First-principles data

Crystal; Space group; System; Theory; Volume [Å³ per atom]; experiment
LaPt₂Al₂; P4/nmm; -; r²SCAN; 20; -
ScMo₃; Pm3̄n; -; r²SCAN; 17; -
LiMoN2; R3m; -; r2SCAN+rVV10; 10; -
K₂BeO₂; P2₁/c; -; r2SCAN+rVV10; 16; -
NaIrSe₂; R3̄m; -; r²SCAN; 20; -
AlB₂N₃; P6̄2m; -; HSE06+D3; 12; -
DyCoSi₃; I4mm; -; r²SCAN; 15; -
RhIr₄CuIn₂B₂; P4/mbm; -; r²SCAN; 13; -
YPt₃S₄; Pm3̄n; -; r2SCAN+rVV10; 18; -
CsMoO₂(PO₄); Fddd; -; r²SCAN; 16; volume = 15.39 Å³/atom (diffraction)
WOs₃B₄; Fmm2; -; r²SCAN; 11; -
CuNiO3; R-3; -; r²SCAN; 9; -
Th₂TcCuSb₄; P4̄m2; -; GGA-PBEsol; 23; -
ThRuAl; P6̄2m; -; r²SCAN; 20; -
Y₃InO₆; R3; ISPIN = 1; r²SCAN; 14; -
Rh4Hg2B3; Amm2; no spin; r2SCAN+rVV10; 13; -
Np₂Ni₃As₄; Pm; -; r²SCAN; 17; -
Ca2ThZrSb2; P-4m2; -; r²SCAN; 30; -
InTiSeBr5; P2; -; r2SCAN+rVV10; 29; -
tetragonal BiOI; P4/nmm; -; HSE06+D3; 23; volume = 24.34 Å³/atom (295 K, diffraction)
Ni₁₇Ag₆Ge₃; P1̄; -; r²SCAN; 12; -
FrSbO₃; P3̄1c; -; HSE06+D3; 21; -
BaRh₂B₂H; I4mm; -; r²SCAN; 14; -
WIr₂; Cmcm; -; LDA; 14; -
TiCl; R3̄m; -; r2SCAN+rVV10; 19; -
NbAu₂; P6/mmm; -; r²SCAN; 17; volume = 16.69 Å³/atom (diffraction)
Na₂LiYH₆; P2₁/c; -; r²SCAN; 13; -
CsRaBaPt; P3m1; -; r2SCAN+rVV10; 57; -
BaFeO₃; R3m; -; r2SCAN+U; 13; volume = 13.08 Å³/atom (293 K, diffraction)
SmPtP; P-6m2; -; r²SCAN; 20; -
LaRh₆Si₄; P6̄m2; -; r²SCAN; 15; -
HgS₂O₇; P2₁/c; -; HSE06+D3; 14; -